mBEEF run on Ti3SeTe5 (space group P3m1) finished: average DOS within approximately ±0.2 eV of the Fermi level = 0.401 states/eV per atom
PET-OMat-S (machine-learned potential) run on CoNi6Cu5 (space group No. 71) (remark: without LO-TO splitting) finished: highest-frequency Γ mode without LO–TO splitting = 280 cm^-1
SevenNet-0 (machine-learned potential) run on MgHg3S4 (space group No. 160), (11-20) in-plane biaxial strain of +1.5% finished: E(ε) − E(0) = 2.465 meV atom⁻¹, mean biaxial stress (tension positive) = 1.038 GPa
HSE06+D3(BJ) run on Hf3PtSe8 (space group No. 1), Cm configuration (remark: doubtful: it includes the strain energy of another functional's geometry) finished: energy relative to the C2/m ordering = 0.107 meV atom⁻¹
r2SCAN run on antiperovskite Ba3SnO (space group Pm-3m), +3.6% biaxial strain in the (110) plane, other dimensions held finished: E(ε) − E(0) = 23.37 meV atom⁻¹, mean biaxial stress (tension positive) = 2.983 GPa
PBEsol run on strontium orthostannate (space group No. 139), at p = 15 GPa finished: V/N = 13 Å^3/atom
SevenNet-l3i5 (machine-learned potential) run on Sc2FeAl4Ga2 (space group No. 139) finished: B_0 = 94 GPa
PBEsol run on PdNi2InSb (space group No. 156) finished: B_0 = 141 GPa
LDA run on Sn5S3Te2 (space group No. 71) finished: enthalpy of formation = -0.3 eV atom⁻¹
PET-OMAD-S (machine-learned potential) run on GaB3P2Sb2 (space group No. 38) finished: lowest zone-center optical phonon frequency (negative if imaginary) = 34.64 cm^-1
r²SCAN+rVV10 run on Ti2Mo2Se3Te5 (space group No. 8), at p = 8 GPa finished: a-axis length = 26.08 Å, cell parameter along the b axis = 3.366 Å, c = 6.001 Å, crystallographic density D_x = 7.519 g/cm³, average nearest-neighbor distance = 2.578 Å, average Ti-site bond length (6 nearest neighbors) = 2.646 Å
PBEsol run on Fe6Si (space group No. 166), ferromagnetic order finished: average DOS within approximately ±0.2 eV of the Fermi level = 0.886 states/eV per atom, spin polarization P close to the Fermi level = 37.59 %, highest spin moment of any atom = 2.254 μB
sX-LDA run on V2MoSe6 (space group P-6m2) finished: computed electronic band gap = 0.0 eV
LDA run on Li4RuO4 (space group No. 87) finished: V/N = 10 Å^3/atom
HSE06 run on ZnHgSe2 (space group No. 115) finished: computed lowest direct band-gap energy E_dir = 0.887 eV
LDA run on lanthanum bismuthide (space group No. 123), at p = 6 GPa finished: average DOS within approximately ±0.2 eV of the Fermi level = 0.482 states/eV per atom
HSE06 run on neptunium monosulfide (space group No. 221) finished: average DOS within approximately ±0.2 eV of the Fermi level = 1.232 states/eV per atom, spin polarization P close to the Fermi level = 93.61 %, highest spin moment of any atom = 4.119 μB; vs experimental value: NpS (Fm-3m): ordered moment = 0.9 μB (for Np, 4.2 K)
LDA run on AgCuAuI2Br2 (space group No. 5) finished: average DOS within approximately ±0.4 eV of the Fermi level = 0.834 states/eV per atom
WC run on Au3InBi (space group No. 156), (0001)-plane biaxial strain: +3%, cell clamped out of plane (remark: doubtful) finished: E(ε) − E(0) = 23.99 meV atom⁻¹
r2SCAN run on D019 Fe3Ga finished: average DOS within approximately ±0.2 eV of the Fermi level = 0.498 states/eV per atom, spin polarization P close to the Fermi level = -31.64 %, highest spin moment of any atom = 2.508 μB; vs experimental value: Fe3Ga (Fm-3m): ordered moment = 1.7 μB (for Fe)
LDA run on Ti6Nb3FeRu2 (space group No. 65), -4.5% strain applied along the [100] axis finished: average DOS within approximately ±0.4 eV of the Fermi level = 0.878 states/eV per atom
GFN1-xTB (tight binding) run on SiGe8C7 (space group No. 156) finished: computed electronic band gap = 0.0 eV
PBEsol run on PbMg2Se3 (space group No. 11) finished: m_h* (harmonic average over directions) = 0.597 mₑ
PBEsol run on Li2CdSiS2Se2 (space group No. 9) finished: m_h* (harmonic average over directions) = 0.811 mₑ